Simulation summary

Task: estimate the rev-vdW-DF2 result for LiGaO2 [P4mm].
Answer: volume 14 Å3/atom
When LiGaO2 (Pna21) is measured, the volume is 10.75 Å³/atom (diffraction).

Q: What does DFT (LDA) give for a 2D slab of SnMoSe4 (+2.4% uniaxial strain in its plane, at right angles to a shortest lattice vector, other dimensions held)?
A: The electronic density of states near the Fermi level (within about 0.2 eV) is 0.331 states/eV per atom and the uniaxial membrane stress (negative in compression) is 1.588 N/m.

Q: What does DFT-PBE give for NaBiO2 [R-3m]?
A: The volume is 16 Å3/atom.
Experiment gives NaBiO2 (C2/c) a volume of 15.60 Å³/atom (diffraction).

Q: What does GW (G0W0@PBE) give for perovskite KZnF3 [Pm-3m] (-2.25% uniaxial strain along [001], other dimensions held)?
A: The theoretical direct gap E_g,dir is 9.138 eV.

Task: estimate the DFT (r2SCAN) result for GaAs (on the lattice of GaP) (remark: without LO-TO splitting).
Answer: highest-frequency Γ mode without LO–TO splitting 306 cm⁻¹
In experiments on unstrained GaAs (F-43m), the highest zone-centre phonon is 269 cm⁻¹ (far-infrared ellipsometry).

Task: estimate the PBE+D3(BJ) result for Ag2BrI [C2/m].
Answer: effective mass of electrons 0.18 mₑ

Q: What does DFT (r2SCAN) give for ZrHf2Si2Ge [Cmmm] (at 15 GPa)?
A: The volume is 16 Å3/atom.

Task: estimate the DFT (r2SCAN) result for BaSi6N8 [Imm2].
Answer: harmonic mean of the directional hole effective masses 1.686 mₑ

Task: estimate the vdW-DF2 result for W4CrN5 [I4/m] (at 3 GPa).
Answer: electronic density of states near the Fermi level (within about 0.2 eV) 0.275 states/eV per atom and maximum local spin moment 2.826 Bohr magnetons

Q: What does CHGNet 0.3.0 (machine-learned potential) give for SiO2 [Imma] (+0.8% biaxial strain in the (100) plane)?
A: The volume is 19 Å3/atom.
In the lab, unstrained SiO2 (P3221) shows a volume of 12.58 Å³/atom (298 K, diffraction).

Q: What does HSE06@PBE give for ordered Mg0.5Zn0.5O [R3m] (at 12 GPa)?
A: The theoretical bandgap energy is 3.6 eV.
In the lab, Mg0.5Zn0.5O (alloy) shows a band gap of 4.5 eV (film, metastable solid solution).

Q: What does PET-MAD-S 1.6 (machine-learned potential) give for ZrV3C4 [R-3m]?
A: The incompressibility is 238 GPa.

Q: What does AM05 give for VCl [Fm-3m] (remark: not the ground state)?
A: The enthalpy of formation is 0.2 eV per atom.

Task: estimate the SevenNet-0+D3(BJ) (machine-learned potential) result for CdZrTa2O8 [Cm].
Answer: volume 13 Å3/atom

Task: estimate the DFT-PBEsol result for BeLa3PS4 [P-43m] (+1% biaxial strain in the (001) plane).
Answer: volume 25 Å3/atom

Task: estimate the DFT-PBE result for ordered Sc0.5Ga0.5N [R3m].
Answer: calculated density 4.467 g/cc, mean nearest-neighbour distance 2.011 Å, a 3.343 Å, c lattice constant 16.44 Å and avg. NN distance at the Sc site (4 neighbors) 2.082 Å

Task: estimate the DFT (r2SCAN) result for ScPS4 [I-4].
Answer: volume 24 Å3/atom

Task: estimate the DFT-PBEsol result for orthorhombic TiNiSi (-2% biaxial strain in the (001) plane).
Answer: a 5.969 Å, unit-cell parameter b 3.554 Å, c lattice constant 7.051 Å, calculated density 5.979 g/cc, mean nearest-neighbour distance 2.354 Å and d_min(Ni–first shell) 2.271 Å
As measured, TiNiSi (Pnma) has a = 6.139 Å (powder, Guinier X-ray diffraction, on the paper's own axes).

Q: What does LAK give for ScBiO3 [R3c]?
A: The theoretical bandgap energy is 3.7 eV.

Task: estimate the MACE-MPA-0 (machine-learned potential) result for ScAlAs2 [Pnma].
Answer: lowest zone-centre optic mode frequency (negative when imaginary) 53.33 cm⁻¹

Q: What does DFT-PBEsol give for GaN?
A: The shear modulus (VRH average) is 107.2 GPa, the isotropic Young's modulus in the Voigt–Reuss–Hill (VRH) scheme is 270.4 GPa, the c11 is 344.4 GPa, the c12 is 128.2 GPa and the c13 is 92.85 GPa.
In the lab, it shows a shear modulus of 121 GPa (wurtzite, single crystal, indentation), a Young's modulus of 294 GPa, a C11 of 374 GPa (wurtzite), a C12 of 145 GPa (wurtzite, single crystal, bulk) and a C13 of 106 GPa (single crystal, 300 K).

Q: What does DFT-PBE give for CaAgP [P-62m] (+1% uniaxial strain along [0001])?
A: The energy difference ΔE with respect to the unstrained lattice is 0.574 meV atom⁻¹ and the stress along the uniaxial loading direction (positive for tension) is 1.009 GPa.

Task: estimate the rev-vdW-DF2 result for PbZn5STe5 [P3m1] (remark: doubtful: it includes the strain energy of another functional's geometry).
Answer: enthalpy of formation -0.4 eV per atom

Q: What does CHGNet 0.3.0 (machine-learned potential) give for Sr2MnSnO6 [P4/mmm] (remark: not the ground state)?
A: The incompressibility is 124 GPa.